Calculated properties

Pd2GeSi (P21/m), [010] axis strained uniaxially by +2.25% by LAK => electronic density of states near the Fermi level (within about 0.2 eV) 0.247 states/eV per atom
Cs2CuScCl6 (P-3m1), -1.5% (11-20) biaxial strain by DFT (PBEsol) (remark: doubtful) => harmonic mean of the directional hole effective masses 5.130 m_e
Sr2BiTaO6 (Pmm2), at 6 GPa by r2SCAN meta-GGA (remark: doubtful) => harmonic mean of the directional hole effective masses 1.124 m_e
Ni2AuCuSn4 (P2/m) by DFT (PBEsol) => electronic density of states near the Fermi level (within about 0.2 eV) 0.439 states/eV per atom
ZnSnO3 (R32), +1.2% biaxial strain in the (0001) plane by PBEsol+D3(BJ) => calculated min. direct gap 0.933 eV; vs observed: unstrained ZnSnO3 (R-3): band gap = 3.7 eV (powder, optical absorption)
face-centered cubic niobium metal by RPBE => electronic density of states near the Fermi level (within about 0.2 eV) 1.545 states/eV per atom, Fermi-surface average of v_F 4.788 10⁵ m/s, structural energy difference ΔE relative to the bcc phase 311.4 meV/atom
HgBiSe2S, isolated sheet by PW91 => VBM depth below vacuum 5.3 eV
InGaBi2 (R-3m) by PET-MAD-S 1.6 (machine-learned potential) (remark: without LO-TO splitting) => highest optical phonon frequency at Γ 104 cm⁻¹